DFT results

crystal  space group  system  functional  result  lab value
sulvanite-type Cu$_{3}$VSe$_{4}$  -  temperature: 300, grain: 50  Boltzmann equation in r²SCAN+rVV10  mean lattice thermal conductivity at 300 K by the Boltzmann equation in r2SCAN 7.74 W/(m K); lattice thermal conductivity in its worst direction at 300 K by the Boltzmann equation in r2SCAN 7.74 W/(m K); ratio of the best direction's lattice thermal conductivity to the worst's at 300 K by the Boltzmann equation in r2SCAN 1.00; mean width of the phonons, as a share of their frequency, at 300 K by the Boltzmann equation in r2SCAN 1.25 %; share of the lattice thermal conductivity that is tunnelling between modes at 300 K by the Boltzmann equation in r2SCAN 0.89 %; mean lattice thermal conductivity in r2SCAN with dispersion forces at 300 K in grains of 50 nm 2.7 W/(m K)  thermal conductivity = 3.7 W/(m K) (polycrystal, 323 K)
KNaSn2Sb2  P3m1  temperature: 300, bands: hse06, carriers: electrons, doping: 19  strained cells' stresses (r²SCAN+rVV10)  longitudinal modulus, as AMSET was given it 48 GPa  -